Sc₂In (P6₃/mmc) | DFT-r2SCAN | volume 23 Å³ per atom
AlSiS₃ (P-31m) | r2SCAN+D4 | volume 20 Å³ per atom
wurtzite zinc sulfide (P6₃mc) | r2SCAN+rVV10 | volume 19 Å³ per atom; vs lab value: volume = 19.81 Å³/atom (diffraction)
KPt₂As₂ (C2/m) | r2SCAN+rVV10 | volume 23 Å³ per atom
CaTl₃ (I4/mmm) | DFT-r2SCAN | volume 28 Å³ per atom; vs lab value: CaTl3 (Pm-3m): volume = 27.54 Å³/atom (diffraction)
NaBa₄Nb₃S₁₂ (P1) | r2SCAN+rVV10 | volume 30 Å³ per atom
2H-molybdenum sulfide selenide (P6₃mc) | rev-vdW-DF2 | volume 19 Å³ per atom
Li₂CrO₂F (P6₃/mmc) | r2SCAN+U | volume 9 Å³ per atom